{"compound": "(111)-oriented SnAu2Sc2 surface", "space_group": "P4/mbm", "method": "r²SCAN", "work function [eV]": 3.81}
{"compound": "tetragonal Mo2B", "space_group": "I4/mcm", "system": "(112) surface", "method": "r²SCAN+rVV10", "work function [eV]": 3.98}
{"compound": "(111)-oriented Ga2Mg2La surface", "space_group": "P4/mmm", "method": "r²SCAN", "work function [eV]": 3.82}
{"compound": "BaRhIn2", "space_group": "Cmcm", "system": "(041) surface", "method": "r²SCAN+rVV10", "work function [eV]": 3.18}
{"compound": "(102)-oriented AuSc2 surface", "space_group": "Pnma", "method": "r²SCAN", "work function [eV]": 2.97}
{"compound": "(100)-oriented fcc Ni surface", "observed": "work function 5.17 eV ((100) face)", "method": "r²SCAN+rVV10", "work function [eV]": 5.06}
{"compound": "(111)-oriented Mg2YGe2 surface", "space_group": "P4/mmm", "method": "r²SCAN", "work function [eV]": 3.87}
{"compound": "D022 TaNi3", "space_group": "I4/mmm", "system": "(110) surface, no spin", "method": "r²SCAN+rVV10", "work function [eV]": 4.66}